Compound	Symmetry	Case	Method	Remark	Result	experiment
AgBr (silver bromide)	Fm3̄m	-	DFT (LDA)	-	crystal density 7.151 g/cc; mean NN distance 2.794 Å; a-axis length 5.587 Å; avg. NN distance at the Br site (6 neighbors) 2.794 Å	density 6.47 g/cm³ (single crystal, 293 K), a = 5.77 Å (fcc)
LaPbP (lanthanum lead phosphide)	P6̄m2	-	AM05	-	volume per atom 26 Å³ per atom	-
PbHgSSe	Pmm2	-	DFT-PBE	-	crystal density 7.631 g/cc; mean NN distance 2.742 Å; a-axis length 4.413 Å; b-axis length 5.800 Å; c lattice constant 4.411 Å; avg. NN distance at the Hg site (2 neighbors) 2.535 Å	-
Mg₂NiAs₂O₈	P2₁/c	-	PBE+U	-	volume per atom 14 Å³ per atom	-
zinc-blende GaP	F-43m	-1% biaxial strain in the (110) plane	DFT-PBEsol	without LO-TO splitting	highest-frequency Γ mode without LO–TO splitting 366 1/cm	unstrained GaP (F-43m): highest zone-centre phonon 364.2 cm⁻¹ (far-infrared ellipsometry)
Al₂NP	P4̄m2	-	PET-OMAD-S (machine-learned potential)	-	shear modulus (VRH average) 65.36 GPa; Young's modulus (Voigt–Reuss–Hill average) 166.6 GPa; second-order elastic constant C11 229.5 GPa; second-order elastic constant C12 44.30 GPa; second-order elastic constant C13 95.63 GPa; second-order elastic constant C33 176.0 GPa	-
Na₄LiBr₅ (sodium lithium bromide)	I4/mmm	-	PET-MAD-S 1.6 (machine-learned potential)	without LO-TO splitting	highest-frequency Γ mode without LO–TO splitting 242 1/cm	-
ZrO₂ (zirconium oxide)	P4₂/nmc	uniaxially strained by -1.2% along [001]	GW (G0W0@PBE)	-	computed Eg^dir 5.493 eV	ZrO2 (tetragonal, P42/nmc): smallest direct gap 5.87 eV (film, nanostructure, 5 nm layers in Al2O3 nanolaminate, Al2O3 absorption subtracted, optical transmission and reflection)
PbMgSb₄O₁₂	P3̄1m	-	DFT-PBEsol	-	crystal density 6.419 g/cc; mean NN distance 2.035 Å; a-axis length 5.247 Å; c lattice constant 9.877 Å; avg. NN distance at the Mg site (6 neighbors) 2.172 Å	-
D022 NbAl₃	-	-	DFT-PBEsol	-	volume per atom 16 Å³ per atom	-
InGaSe₂ (indium gallium selenide)	I222	cell parameters taken from InGaTe₂	DFT-PBE	-	computed Eg 0.5 eV	-
Sr₃FeTeO₇	I4mm	-	CHGNet 0.3.0 (machine-learned potential)	-	wavenumber of the lowest-lying optical phonon at the Brillouin zone centre (negative if imaginary) 49.24 1/cm	-
Pb₂TiSnO₆ (lead titanium tin oxide)	Pmm2	pressure: 4 GPa	MACE-MPA-0 (machine-learned potential)	-	volume per atom 13 Å³ per atom	-
cotunnite-type SnCl2	Pnma	+1.5% biaxial strain in the (100) plane	GLLB-SC	-	mh* (harmonic average over directions) 1.202 m0	-
PtCo₃GeSi₃	Pm	-	PET-OMat-S (machine-learned potential)	-	formation enthalpy -0.5 eV/atom	-
CdZn₂SeTe₂	Cm	-	PET-OMat-S (machine-learned potential)	-	volume per atom 30 Å³ per atom	-
InGa₂AlSb₄ (indium gallium aluminum antimonide)	P1	P1 configuration, 67% heteroatomic pairs	DFT-r2SCAN	-	crystal density 5.220 g/cc; mean NN distance 2.681 Å; a-axis length 8.849 Å; b-axis length 9.876 Å; c lattice constant 9.890 Å	-
NaFeF₃ (sodium iron fluoride)	Cmcm	antiferromagnetic order between adjacent (001) planes	DFT-PBE	-	largest single-site spin moment (m_max) 3.382 μB; ΔE relative to the FM-initialized calculation -19.76 meV per Fe atom	NaFeF3 (Pnma): ordered moment 4.242 μB (for Fe, powder neutron diffraction)
RbH	Fm-3m	on the lattice of KH	GW (G0W0@PBE)	-	computed Eg 5.0 eV	-
RuAsP	Pmn2₁	uniaxially strained by -0.75% along [001]	PET-MAD-S 1.6+D3(BJ) (machine-learned potential)	-	volume per atom 15 Å³ per atom	-
SrFeO2	P4/mmm	spins alternating (100) planes	WC	-	net magnetic moment μ 0.0 μB/atom	-
Ga₂AlN₃ (gallium aluminum nitride)	P3m1	P3m1 configuration, 17% heteroatomic pairs	r2SCANh	-	computed Eg 3.6 eV	Ga2AlN3 (alloy, P63mc): band gap 4.09 eV (film, photoluminescence peak)
LiZnF₃ (lithium zinc fluoride)	Pm3̄m	-	DFT-PBE	-	crystal density 4.467 g/cc; mean NN distance 1.969 Å; a-axis length 3.636 Å; avg. NN distance at the Zn site (12 neighbors) 2.571 Å	-
scheelite-type YVO₄	-	-	DFT-PBEsol	doubtful	conduction-band effective mass 2.96 m0	-